First-principles data

GGA-PBE predicts that CaCu5-type NdPt5 (-1% axial strain in the [0001] direction) has a V/N of 18.7 Å³/atom. In the lab, unstrained NdPt5 (P6/mmm) shows a volume of 18.12 Å³/atom (diffraction). GGA-PBEsol gives LiSi2 (P-3m1) a V/N of 18.0 Å³/atom. r²SCAN predicts that PtCo3Ti2Si2 (Pm) has a V/N of 12.8 Å³/atom. PET-OMat-S (machine-learned potential) predicts that Fe2PtRu (No. 123) has a V/N of 13.2 Å³/atom. GGA-PBEsol gives ordered Hf0.25Zr0.75O2 (No. 115) a V/N of 11.0 Å³/atom. MACE-MPA-0 (machine-learned potential) predicts that ordered YScAl0.5In0.5N3 (No. 10) has a V/N of 12.4 Å³/atom. rev-vdW-DF2 gives HgSiNP (P-6m2) a V/N of 19.6 Å³/atom. r²SCAN gives ordered Sn0.2Ge0.8Te (No. 8) a V/N of 29.1 Å³/atom. GGA-PBE predicts that AlN4Sc2Y (No. 139) (-1.2% axial strain in the [001] direction) has a V/N of 11.7 Å³/atom. PET-OMAD-S (machine-learned potential) gives wurtzite lithium fluoride (No. 186) (+1% (0001) biaxial strain) a V/N of 10.0 Å³/atom. As measured, unstrained LiF (Fm-3m) has a volume of 8.17 Å³/atom (diffraction). LDA predicts that CuSe2Tl (No. 122) (-0.75% (110) biaxial strain) has a V/N of 24.0 Å³/atom. In experiments on unstrained CuSe2Tl (I-42d), the volume is 24.81 Å³/atom (diffraction). LDA predicts that copper antimony ditelluride (CuSbTe2) (No. 160) has a V/N of 30.3 Å³/atom.